Calculated properties

CsIBr6 [No. 148] was studied in PBEsol (remark: doubtful), where its CBM effective mass equals 0.70 mₑ.
Within LDA, K2MgBr2Cl2 [No. 139] is found to have a CBM effective mass of 0.35 mₑ.
Within SCAN+rVV10, Pb2Sn2HgS5 (lead tin mercury sulfide) [No. 8] (ε_biax = +1% in the (001) plane) is found to have a CBM effective mass of 0.33 mₑ.
VS2H [No. 160] was studied in rVV10, where its CBM effective mass equals 1.03 mₑ.
Within LAK, cadmoselite (cadmium(II) selenide) (applied [0001]–[11-20] shear of +4.5%) is found to have a CBM effective mass of 0.11 mₑ. Measurements on unstrained CdSe (wurtzite, P63mc) find an electron mass of 0.13 m_e (300 K).
Within PBEsol, SrMg2As2O8 [No. 148] is found to have a CBM effective mass of 0.41 mₑ.
Within LDA, AtBr2Cl [No. 36] (remark: doubtful: it relaxed to a cell whose proportions differ from the given one's by over 8%) is found to have a CBM effective mass of 0.30 mₑ.
Pb3MoO6 [C2/m] was studied in r2SCAN, where its CBM effective mass equals 0.70 mₑ.
CI3F3Ge [No. 12] was studied in r²SCAN+D3(BJ), where its CBM effective mass equals 1.16 mₑ.
Within r²SCAN+D3(BJ), In7GaSe4S4 [No. 156] is found to have a CBM effective mass of 0.18 mₑ.
Within mBJ, rock-salt zinc monoxide [No. 225] is found to have a CBM effective mass of 0.30 mₑ. Experiment gives ZnO (P63mc) an electron mass of 0.3 m_e.
YGaCl6 (yttrium gallium chloride) [No. 148] (at the lattice parameters of BiGaCl6) was studied in optB88-vdW, where its CBM effective mass equals 0.90 mₑ.
C4H9N [No. 14] (applied [100]–[010] shear of +2.25%) was studied in HSE06+D3 (remark: doubtful: the cell may not be fully relaxed), where its CBM effective mass equals 1.27 mₑ.
Within PBEsol, CuAgSb2S4 [No. 31] is found to have a CBM effective mass of 0.56 mₑ.
C6H4F8N2O6 [No. 2] was studied in rVV10 (remark: doubtful), where its CBM effective mass equals 7.55 mₑ.
Be3Zn3Se5Te [P3m1] was studied in TASK, where its CBM effective mass equals 0.41 mₑ.